DFT results

Formula; Space group; Theory; V/N [A^3/atom]; experiment
CaZnF4; Cmmm; DFT-PBE; 14; CaZnF4 (I41/a): volume = 13.00 Å³/atom (diffraction)